According to LAK, a nanosheet of SSe$_5$Sn$_3$ (remark: doubtful) has an E$_{vac}$ − E$_{CBM}$ of 5.16 eV. According to PET-OMat-S (machine-learned potential), Al$_2$MnNi$_3$ in #123 has a heat of formation of -0.46 eV/atom. According to LDA, WSeTe in P63mc (+1% uniaxial strain along [11-20]) has a directionally averaged hole effective mass (harmonic mean) of 0.933 mₑ. At the PET-OMAD-S (machine-learned potential) level, AlB$_4$Sb$_5$ in #44 shows a softest optical mode frequency at q = 0 (negative if unstable) of 69.93 cm-1. At the r²SCANh level, NbO$_6$ScSr$_2$ in #87 shows a theoretical bandgap of 4.34 eV. According to optB88-vdW, 1T-hafnium(IV) selenide in #164 has a K$_0$ of 39 GPa. According to PBE, Co$_2$Fe$_2$Ni$_3$Pt in #99 (ε_[001] = -2%, uniaxial) has a mean transverse normal strain of 0.766 %. According to PET-OMAD-S+D3(BJ) (machine-learned potential), trigonal Te in P3121 (+1.2% biaxial strain in the (0001) plane) (remark: doubtful: it relaxed to a cell whose proportions differ from the given one's by over 8%) has a cell volume per atom of 29.8 Å3/atom. When unstrained Te (P3121) is measured, the volume is 33.99 Å³/atom (diffraction).